Calculated properties

crystal; space group; system; method; remark; result; measured
ordered Sn0.25Ge0.75S; Pm, no. 6; -; PBE0@PBE; -; calculated band gap 2.2 eV; Sn0.25Ge0.75S (Pnma): band gap 1.4 eV (nanostructure, diffuse reflectance)
YGaO3; R-3, no. 148; ordering with R-3 symmetry, 71% of pairs unlike; RPBE; doubtful: it includes the strain energy of another functional's geometry; E − E(R32 order, 71% unlike pairs) -39.19 meV/atom; -
Au2BiAsO8; C2, no. 5; -; DFT-PBE; -; "mass density 6.415 g/cm3; mean distance to the closest neighbouring atom 1.923 Å; unit-cell parameter a 8.462 Å; lattice constant b 7.303 Å; c lattice constant 6.773 Å; cell angle beta (conventional cell) 94.67 °"; -
Ta2VC3; Immm, no. 71; +2.4% biaxial strain parallel to (001); DFT-r2SCAN; -; "density of electronic states g(E) within roughly 0.2 eV on either side of the Fermi level 0.462 states/eV per atom; E_strain 24.70 meV/atom; mean in-plane stress σ_∥ (positive = tensile) 15.06 GPa"; -
PdPtGeSi; Pm, no. 6; constrained to the PdNiGeSi lattice; DFT-PBEsol; -; "mean distance to the closest neighbouring atom 2.407 Å; average distance from the Pt site to its 10 nearest neighbors 2.610 Å"; -
KBiTe2; R-3m; -; DFT (LDA); -; calculated minimum direct band gap 1.101 eV; -
LaYAl2O6; R32, no. 155; -1.2% biaxial strain parallel to (0001); DFT-PBE; -; "E_strain 4.619 meV/atom; mean in-plane stress σ_∥ (positive = tensile) -5.523 GPa"; -
ZnSnO3; C2/m; -; DFT-PBE; -; calculated minimum direct band gap 0.810 eV; ZnSnO3 (R-3): optical gap 3.7 eV (at an unstated temperature, by optical absorption)
ordered Mg0.5Zn0.5O; P-4m2, no. 115; sheared by +1.8% between the [110] and [001] axes; rigid-ion Morse (force field); without LO-TO splitting; top zone-centre optical mode 667 cm⁻¹; -
Na3CuCl4; P-43m, no. 215; -; PW91; -; "polycrystalline shear modulus in the Voigt-Reuss-Hill approximation 2.64 GPa; Young's modulus (Voigt–Reuss–Hill average) 7.66 GPa; elastic constant C44 4.13 GPa"; -
cubic perovskite LaAlO3; -; +1% biaxial strain parallel to (111); DFT-PBEsol; -; "E_strain 3.128 meV/atom; mean in-plane stress σ_∥ (positive = tensile) 4.530 GPa"; -
ZnS; P63mc, no. 186; under a pressure of 12 GPa, starting symmetry P63mc; DFT-PBEsol; -; "mass density 4.729 g/cm3; mean distance to the closest neighbouring atom 2.230 Å; minimum distance from Zn to any other atom 2.228 Å"; ZnS (hexagonal, P63mc) at ambient pressure: density 4.09 g/cm³
Ti3LaB; Pm-3m, no. 221; -; MACE-MPA-0 (machine-learned potential); -; volume per atom 19 Å3/atom; -
RuFe4; Fmmm, no. 69; -; vdW-DF-cx; -; net magnetic moment μ 2.0 μ_B/atom; -
TaSbSe5; P2/m, no. 10; -; DFT-PBEsol; -; ΔH_f -0.1 eV/atom; -
Ta6CN2; P312; -1.6% biaxial strain in the (10-10) plane; DFT-r2SCAN; -; "density of electronic states g(E) within roughly 0.2 eV on either side of the Fermi level 0.279 states/eV per atom; E_strain 13.12 meV/atom; mean in-plane stress σ_∥ (positive = tensile) -9.749 GPa"; -
MgZn2S3; Cm; Imm2 order; PET-OMat-S (machine-learned potential); -; volume per atom 21 Å3/atom; -
Gd2SeP; R-3m, no. 166; +1.5% biaxial strain parallel to (0001); DFT-PBEsol; -; perpendicular strain ε_⊥ along the (0001) normal -1.280 %; -
Hf4C3N; Pm-3m, no. 221; -; PET-MAD-S 1.6 (machine-learned potential); -; "polycrystalline longitudinal elastic wave velocity v_l 5.952 km s⁻¹; polycrystalline transverse sound velocity 3.700 km s⁻¹; Debye temperature derived from elastic moduli 526.6 K"; -
ZnSnS3; P3m1, no. 156; input geometry with Cm symmetry; PBE+D3(BJ); -; volume per atom 22 Å3/atom; -
CdTe; P6422; -; PET-MAD-S 1.6 (machine-learned potential); -; incompressibility 43 GPa; CdTe (F-43m): bulk modulus 42.9 GPa
Cr3B4; Immm, no. 71; +4.5% biaxial strain parallel to (100); DFT-PBEsol; -; "density of electronic states g(E) within roughly 0.2 eV on either side of the Fermi level 0.704 states/eV per atom; E_strain 60.71 meV/atom; mean in-plane stress σ_∥ (positive = tensile) 26.70 GPa"; -
CsTlTiBr6; P3m1, no. 156; -; DFT-PBEsol; -; calculated band gap 1.5 eV; -
Nb3Ta3PtAl; R3, no. 146; -; SevenNet-l3i5 (machine-learned potential); -; lowest zone-centre optic mode frequency (negative when imaginary) 73.20 cm⁻¹; -